Calculated properties

[r2SCAN] LiCdScF6 (No. 163): net magnetic moment μ = 0.00 μB/atom
[linear response in PBEsol] RaAc3 (Pm-3m): λ = 1.14
[r2SCAN] PbInSeI (No. 186): average volume per atom = 35.1 Å^3/atom
[r2SCAN] Mg5CuAg3 (No. 162): density = 5.28 g/cm3, signed distance to the hull of all other phases (positive above) = 31 meV per atom, atomization energy per atom = 2.48 eV per atom, DOS at EF = 0.27 per eV per atom
[PBEsol] Ni2SiP3 (No. 4), wavelength: 633, thickness: 10: minimum plasma frequency over polarization directions = 2.84 eV, ratio of the second-largest to the largest principal plasma energy = 0.95, reflectance at 633 nm = 54 %, plasmonic quality factor −ε1/ε2 at 633 nm = 0.00, CIELAB L* = 81, a* = -3
[r2SCAN] Sc2TlC (No. 164): enthalpy of formation = -0.58 eV per atom
[an optimally tuned hybrid with spin-orbit coupling] defect chalcopyrite HgGa2Se4 (No. 82): calculated bandgap = 2.01 eV; vs expt.: band gap 1.8 eV (powder, 295 K, diffuse reflectance)
[r2SCAN] KLi3Br4 (No. 121): density = 2.92 g/cm3, signed distance to the hull of all other phases (positive above) = 46 meV per atom, atomization energy per atom = 3.12 eV per atom
[PET-OMAD] Nb2SnB (P63/mmc): temperature derivative of pressure at constant volume and 300 K from a machine-learned interatomic potential = 2.98 MPa/K
[r2SCAN] PbZn19Sn2S19 (No. 156): enthalpy of formation = -0.88 eV per atom
[r2SCAN] ZrF4 (I-42m): net magnetic moment μ = 0.00 μB/atom
[r2SCAN] NbTcTe (No. 216): enthalpy of formation = -0.25 eV per atom